Li2SnS3 (C2/c): calculated and measured properties

Band gap. Experiment gives 2.38 eV. Calculations give 2.30 eV with HSE06, with r2SCAN's spin-orbit correction, 1.81 eV with r2SCAN meta-GGA, 2.31 eV with HSE06+D3, 2.43 eV with r2SCANh, 2.30 eV with HSE06 hybrid DFT, 1.77 eV with r2SCAN+rVV10, 2.75 eV with an optimally tuned hybrid with spin-orbit coupling and 2.76 eV with DD-RSH-CAM with spin-orbit coupling.

Volume. In the lab it is 18.06 Å³/atom (296 K, diffraction). Calculations give 17.96 Å³/atom with r2SCAN+rVV10, 18.14 Å³/atom with r2SCANh, 16.87 Å³/atom with HSE06+D3 and 18.25 Å³/atom with r2SCAN meta-GGA.

Density. Experiment gives 3.507 g/cm³ (monoclinic, X-ray density). Calculations give 3.53 g/cm³ with r2SCAN+rVV10, 3.49 g/cm³ with r2SCANh, 3.75 g/cm³ with HSE06+D3 and 3.47 g/cm³ with r2SCAN meta-GGA.